MoSi (space group P2$_1$3, No. 198) by r2SCAN → V/N 14 Å3/atom
Y$_4$GaN$_3$ (space group P6$_3$/mmc, No. 194) by r2SCAN → density ρ 5.64 g/cm^3, E$_{compound}$ − E$_{competing}$ phases 83 meV atom⁻¹, cohesion energy 5.79 eV per atom, density of states at the Fermi energy 0.22 per eV per atom
C15 LaNi2 (space group Fd-3m), interstitial C by r2SCAN → binding energy E$_b$ of one inserted C atom 0.27 eV, excess volume of the cell with one added C atom over the pristine cell 10.4 Å3, difference in total cell magnetic moment (with minus without one interstitial C atom) 0.00 μ_B
SiC (space group P3m1, No. 156) by r2SCAN → V/N 11 Å3/atom [measured: SiC (51-layer polytype, R3m): volume = 10.34 Å³/atom (diffraction)]